DFT results

## orthorhombic B2NP (Pmc21)
GGA-PBEsol results
calculated smallest valence-to-conduction band gap at the same k-point: 0.851 eV

## trigonal Ca2PbSe3 (P-3m1)
DSH results
calculated smallest valence-to-conduction band gap at the same k-point: 2.606 eV

## tetragonal CaWO4 (calcium tungsten oxide) (I41/a), -3% uniaxial strain along [001]
DD-RSH-CAM results
calculated smallest valence-to-conduction band gap at the same k-point: 7.454 eV

## MgZn2O3 (I-4m2), at 15 GPa
M06-SX results
calculated smallest valence-to-conduction band gap at the same k-point: 3.792 eV
observed: MgZn2O3 (alloy, P63mc): band gap = 3.99 eV (film, optical transmission)